Computed values

With DFT-HSE06, we obtain for tetragonal Au2In (I4/mcm) (remark: doubtful: it includes the strain energy of another functional's geometry) an enthalpy of formation of -0.13 eV/atom. With DFT-PBEsol, we obtain for 4H-carborundum (P6_3mc) ((11-20) in-plane biaxial strain of -1.5%) an average volume per atom of 10.1 A^3/atom. In experiments on unstrained SiC (R3m), the volume is 10.36 Å³/atom (diffraction).